formula	space group	system	theory	remark	result	lab value
RbInS2	R-3m	on the lattice of RbRhS2	WC	-	computed energy gap 2.39 eV	-
FePtF6	P-31c	-	r2SCAN	-	magnetic moment per atom 0.50 μB per atom	-
C6H8F4Hg2N2	P-1	-	r2SCAN+D3(BJ)	-	GH 8.77 GPa; E_VRH 23.82 GPa; Poisson's ratio (Voigt–Reuss–Hill average) 0.359	-
monoclinic UBa2P2O10	C2/m, no. 12	+1.5% biaxial strain in the (100) plane	HSE06	-	mean atomic volume 16.2 Å³ per atom	unstrained UBa2P2O10 (C2/m): volume = 15.35 Å³/atom (293 K, diffraction)
monoclinic Ti2MnSe4	C2/m, no. 12	spins parallel	HSE06	-	magnetic moment per atom 0.43 μB per atom	-
HgBr3	C2	-	TASK	-	computed energy gap 2.77 eV	-
KCd2Mg2As3	R-3m	-	PBEsol0	-	computed energy gap 1.08 eV	-
AgCrRh2	P4/mmm	-	PET-OMat-S (machine-learned potential)	-	elastic constant C44 78.63 GPa; Poisson's ratio (Voigt–Reuss–Hill average) 0.317; polycrystalline longitudinal elastic wave velocity vl 4.967 km/s; vt (polycrystal) 2.569 km/s; elastic Debye temperature θD 352.2 K	-
Zr2CuAsP	P3m1	at 7.5 GPa	r2SCAN	doubtful: the cell may not be fully relaxed	lattice constant a 3.818 Å; lattice constant c 13.01 Å; ρ_calc 7.116 g/cm3; mean nearest-neighbour distance 2.455 Å; shortest center-to-vertex distance in the Cu coordination polyhedron 2.205 Å; first-shell Cu bond distance (max.) 2.207 Å	-
orthorhombic V3HfCN2	Imm2, no. 44	-	r2SCAN	-	N(E) within ~0.2 eV of EF 0.599 states/eV per atom	-
Ti2CuAl2	R3m	-1% uniaxial strain along [0001]	r2SCAN	-	mean atomic volume 15.6 Å³ per atom	-
monoclinic HfH2Se2	C2/m, no. 12	-	HSE06+D3(BJ)	-	computed energy gap 1.29 eV	-